DFT results

Task: estimate the PBEsol result for In2AlN3 [I-4m2, tetragonal].
Answer: crystallographic density D_x 6.062 g/cm^3, nearest-neighbor distance averaged over all atoms 2.037 Å, a-axis length 3.371 Å, c lattice constant 14.40 Å and ⟨d_NN⟩ (In site, 4-fold coordination) 2.144 Å

Q: What does PBE0@PBE give for MgGe2ZnO4 [P3m1, trigonal]?
A: The calculated min. direct gap is 2.423 eV.

Q: What does LDA give for a two-dimensional (2D) nanosheet of GeSb2Se2Te2 (+2.4% in-plane biaxial strain)?
A: The calculated E_gap is 0.18 eV.

Task: estimate the PBE result for a sheet of ReMoO6.
Answer: nearest-neighbor distance averaged over all atoms 1.812 Å, thickness between the outermost atoms 6.318 Å, a-axis length 3.760 Å, lattice constant b 3.783 Å and ⟨d_NN⟩ (Re site, 5-fold coordination) 1.870 Å

In experiments on unstrained RuO2 (P42/mnm), the volume is 10.46 Å³/atom (diffraction).
Q: What does GFN1-xTB (tight binding) give for RuO2 [P42/mnm] (-1.2% biaxial strain in the (001) plane)?
A: The V/N is 10.4 Å³/atom.

Q: What does MACE-MPA-0 (machine-learned potential) give for IGZO (InGaZnO4) [R3m, rhombohedral]?
A: The heat of formation is -1.80 eV per atom.

Task: estimate the HSE06@PBE result for Cs2LaLuS4 [C2/m, monoclinic].
Answer: calculated min. direct gap 3.265 eV

Q: What does LDA (VWN) give for PdBi [P63/mmc]?
A: The DOS near E_F (about ±0.2 eV) is 0.504 states/eV per atom.

Q: What does MACE-MPA-0 (machine-learned potential) give for Ga2AlP2As [P3m1, trigonal]?
A: The compression modulus is 82 GPa.

Q: What does PBEsol give for TaOsMgZn [P4mm, tetragonal] (at 8 gigapascals)?
A: The DOS near E_F (about ±0.2 eV) is 0.478 states/eV per atom and the Fermi-surface average of v_F is 4.353 10⁵ m/s.

Q: What does PBEsol give for LuPdIn [P-62m, hexagonal] (under biaxial strain of -1% in the (0001) plane)?
A: The DOS near E_F (about ±0.2 eV) is 0.620 states/eV per atom and the average in-plane stress (σ_xx + σ_yy)/2 (tensile > 0) is -1.354 GPa.

Q: What does vdW-DF give for HgTaO3 [Pm-3m, cubic]?
A: The DOS near E_F (about ±0.2 eV) is 0.347 states/eV per atom, the G_H is 68.06 GPa, the E_Hill is 182.8 GPa, the second-order elastic constant C11 is 346.5 GPa, the second-order elastic constant C12 is 117.2 GPa and the second-order elastic constant C44 is 47.33 GPa.

Q: What does PBE give for a two-dimensional (2D) nanosheet of GeAs2STe3 (cell parameters taken from GeSb2STe3) (remark: doubtful)?
A: The VBM depth below vacuum is 4.76 eV.

Q: What does PBE give for Fe2MnNi [P2/m, monoclinic] (remark: not the ground state)?
A: The net magnetization is 1.14 μ_B/atom.

Q: What does GFN1-xTB (tight binding) give for Ti6AlN7 [C2/m, monoclinic]?
A: The G_H is 117.4 GPa, the E_Hill is 299.5 GPa, the VRH Poisson's ratio is 0.276, the longitudinal sound velocity v_l (polycrystalline) is 8.175 km s⁻¹, the v_t (polycrystal) is 4.548 km s⁻¹ and the θ_D from elastic constants is 735.5 K.

Task: estimate the r2SCAN result for zinc-blende gallium bismuthide [F-43m, cubic] (uniaxially strained by +1.6% along [001], zero transverse strain).
Answer: nearest-neighbor distance averaged over all atoms 2.766 Å, shortest Bi–neighbor distance in the first coordination shell 2.766 Å and maximum first-shell Bi–neighbour separation r_max 2.766 Å